Pb2NbTiO6 [Pmm2] by SevenNet-0 (machine-learned potential) → cell volume per atom 13.4 Å^3/atom
SrSbP [P4/nmm] by DFT (PBEsol) → cell volume per atom 28.2 Å^3/atom
ε-In2S3 by MACE-MPA-0 (machine-learned potential) → cell volume per atom 22.6 Å^3/atom [experiment: volume = 21.83 Å³/atom (diffraction)]
defect stannite ZnIn2Se4 by DFT (PBEsol) → cell volume per atom 26.6 Å^3/atom [experiment: ZnIn2Se4 (I-4): volume = 26.60 Å³/atom (diffraction)]
Ta3As2P [Imm2] by MACE-MPA-0 (machine-learned potential) → cell volume per atom 16.8 Å^3/atom
Mn3In [P-6m2] by DFT (PBEsol) (remark: doubtful) → cell volume per atom 13.9 Å^3/atom
Zr2Rh2BiSb [R3m] by DFT (PBE) → cell volume per atom 21.7 Å^3/atom
Au4N3Cl3 [C2] by DFT (PBE) → cell volume per atom 19.5 Å^3/atom
Cs3CdPb2F9 [P-3m1] by DFT (r2SCAN) → cell volume per atom 20.9 Å^3/atom
VMo3Co4Si4 [P-43m] by DFT (PBE) → cell volume per atom 14.0 Å^3/atom
FeCo2Pt3 [P4/mmm] by DFT (PBEsol) → cell volume per atom 13.1 Å^3/atom
Mn2NiO3 [P-3m1] by rigid-ion Morse (force field) → cell volume per atom 10.3 Å^3/atom
TiVO4 [P-421m] by SevenNet-l3i5 (machine-learned potential) → cell volume per atom 10.5 Å^3/atom
CsRbPbSnCl6 [P2/m] by PET-OMat-S (machine-learned potential) → cell volume per atom 35.3 Å^3/atom
Na2TaNbO6 [P4/m] by DFT (LDA) → cell volume per atom 11.5 Å^3/atom
SiGe7 [P-43m] by GFN1-xTB (tight binding) → cell volume per atom 24.0 Å^3/atom
Sr2TiVO6 [P4/mmm] by WC → cell volume per atom 11.5 Å^3/atom
Nb2WTa2 [Fmm2] by DFT (PBE) → cell volume per atom 17.7 Å^3/atom
Cu3Ir [Pm-3m] by PET-OMat-S (machine-learned potential) → cell volume per atom 12.6 Å^3/atom
Ta8BC3 [P422] by MACE-MPA-0 (machine-learned potential) → cell volume per atom 13.2 Å^3/atom
Na9SbP2 [Immm] by PET-MAD-S 1.6 (machine-learned potential) → cell volume per atom 22.4 Å^3/atom
TlTiPSe5 [C2/m] by AM05 → cell volume per atom 28.8 Å^3/atom
ordered W0.25Mo0.75 [C2/m] by EAM (force field) → cell volume per atom 15.8 Å^3/atom
Ga3PAsSb [Imm2] by DFT (PBEsol) → cell volume per atom 23.6 Å^3/atom